According to GGA-PBE, HfZrTiN3 (space group P3m1) has an electronic density of states near the Fermi level (within about 0.2 eV) of 0.341 states/eV per atom. At the PET-OMat-S (machine-learned potential) level, MnW3 (space group R-3m, #166) shows an average volume per atom of 15 Å^3/atom. At the SevenNet-0 (machine-learned potential) level, Li2ClBr (space group R-3m, #166) shows a second-order elastic constant C44 of 14.24 GPa, an isotropic Poisson ratio (VRH) of 0.261, a polycrystalline longitudinal sound velocity of 4.141 km/s, a polycrystalline shear wave velocity of 2.356 km/s and a θD^el of 293.0 K. At the GGA-PBE level, cubic perovskite TiCaO3 shows an average volume per atom of 12 Å^3/atom. As measured, TiCaO3 (Pnma) has a volume of 11.17 Å³/atom (diffraction). According to r²SCAN, zinc-blende NbN has an electronic density of states near the Fermi level (within about 0.2 eV) of 0.691 states/eV per atom, a mean Fermi speed of 3.692 10⁵ m/s and an energy per atom referenced to the P63/mmc structure of 455.2 meV atom⁻¹. At the MS2 level, WTiO4 (space group I-4m2, #119) shows an average volume per atom of 11 Å^3/atom. At the HSE06@PBE level, BiInS2 (space group P3m1, #156) shows a computed band-gap energy of 1.6 eV. According to GGA-PBEsol, 21R-SiC (space group R3m, #160) (-0.75% uniaxial strain along [0001]) has an average volume per atom of 10 Å^3/atom. When unstrained SiC (P3m1) is measured, the volume is 10.34 Å³/atom (diffraction).